Calculated properties

According to AM05, tetragonal Ge1 La1 O1 Pd1 (P4/nmm) (remark: doubtful: it includes the strain energy of another functional's geometry) has a formation energy of -1.50 eV per atom.

According to LAK, orthorhombic N6 Nb1 Ta5 (Imm2) has a formation energy of -1.29 eV per atom.

According to PBEsol, trigonal Mg1 S2 Se1 Zn2 (P3m1) has a formation energy of -0.95 eV per atom.

According to RPA@r2SCAN, L12 TiPd3 has a formation energy of -0.67 eV per atom. Experiment gives TiPd3 (P63/mmc) a formation enthalpy of -260 kJ/mol.

According to r2SCAN, hexagonal Al3 Nb2 Pt1 (P6_3/mmc) has a formation energy of -0.77 eV per atom.

According to r2SCAN+rVV10, monoclinic Co1 Cu2 Se2 Si1 Te2 (C2) (remark: not the ground state) has a formation energy of -0.20 eV per atom.

According to r2SCAN, tetragonal B2 La1 N1 Rh2 (I4/mmm) has a formation energy of -1.06 eV per atom.

According to LDA, orthorhombic C2 La1 Ni1 (Amm2) has a formation energy of -0.29 eV per atom.

At the HSE06 level, tetragonal Ag1 Au2 Cu2 Sn1 (P-4m2) shows a formation energy of 0.14 eV per atom.

According to MS1, ScGaAl (P-6m2) has a formation energy of -0.55 eV per atom.

At the SevenNet-l3i5 (machine-learned potential) level, tetragonal O1 P1 Ru1 Y1 (P4/nmm) shows a formation energy of -1.99 eV per atom.

According to SCAN, cubic Au1 Ga1 La1 Sr1 (F-43m) has a formation energy of -0.73 eV per atom.

At the PBEsol level, orthorhombic Ca2 Cu1 O3 (Immm) shows a formation energy of -2.26 eV per atom.

According to vdW-DF, orthorhombic Rh1 Ti3 (Cmcm) has a formation energy of -0.45 eV per atom.

At the PET-OMat-S (machine-learned potential) level, tetragonal P1 S4 Zn2 (I-42m) shows a formation energy of -0.36 eV per atom.

At the MACE-MPA-0+D3(BJ) (machine-learned potential) level, rhombohedral Cd1 Sb1 Se3 (R-3) shows a formation energy of -0.22 eV per atom.

At the RPA@r2SCAN level, monoclinic As3 B4 P1 (Cm) shows a formation energy of -0.22 eV per atom.

According to PBEsol, tetragonal Nd1 Sc1 Si1 (I4/mmm) (remark: doubtful) has a formation energy of -0.54 eV per atom.

At the HSE06 level, tetragonal Ru1 Ta3 W2 (P4/mmm) shows a formation energy of -0.31 eV per atom.

According to PBEsol, Ta2Nb4AsP5 (Cm) has a formation energy of -1.02 eV per atom.

At the r2SCAN-L level, hexagonal C1 N4 Nb4 W1 (P-6m2) shows a formation energy of -0.92 eV per atom.

According to SevenNet-l3i5 (machine-learned potential), cubic F6 Hf1 Sr1 (Fm-3m) has a formation energy of -3.96 eV per atom.

At the r2SCAN level, WV2S2Se4 (Cm) (remark: doubtful: it includes the strain energy of another functional's geometry) shows a formation energy of -0.83 eV per atom.

At the PET-OMat-S (machine-learned potential) level, Zr2AlC MAX phase shows a formation energy of -0.70 eV per atom.